DFT results

crystal & space group & case & method & volume [Å³ per atom] & experimental value \\
\hline
AlCaAs & I4/mmm & - & HSE & 21.6 & - \\
Al2ZnCuAu2Ti2 & P-4m2 & - & HSE12 & 15.4 & - \\
PtCu & Pmmn & - & r²SCAN & 13.6 & - \\
RbCsAg3AuAs2 & Cm & - & HSE & 35.4 & - \\
Cu2GeSSe2 & Imm2 & - & GGA-PBEsol & 20.1 & - \\
AlIn3Sb2As2 & C2 & at a pressure of 1.5 GPa & SevenNet-l3i5 (machine-learned potential) & 30.3 & - \\
Bi2AsSeS & C2/m & - & PBEsol0 & 26.0 & - \\
NaH2N & P-42_1m & under biaxial strain of -0.5% in the (001) plane & PBEsol+D3(BJ) & 8.6 & unstrained NaH2N (Fddd): volume = 11.79 Å³/atom (diffraction) \\
Zn4SnTe5 & P3m1 & - & MACE-MPA-0 (machine-learned potential) & 32.7 & - \\
ZnHgCd2STe3 & Amm2 & - & r²SCAN & 31.0 & - \\
Lu4Ba3O9 & R3 & +0.75% uniaxial strain parallel to [1-100] & PET-OMat-S (machine-learned potential) & 16.4 & unstrained Lu4Ba3O9 (R3): volume = 16.24 Å³/atom (diffraction) \\
V2NbTa3C6 & P3m1 & - & TPSS & 10.5 & - \\
SiO2 & I-42d & - & Tersoff (force field) & 15.9 & SiO2 (P3221): volume = 12.56 Å³/atom (298 K, diffraction) \\
TiNbTaSi6 & P2 & - & r²SCAN & 14.3 & - \\
Ca4TeSeF4 & Cmmm & - & r2SCAN+D3(BJ) & 18.2 & - \\
CuKS & Cmcm & - & r2SCAN+D4 & 21.2 & - \\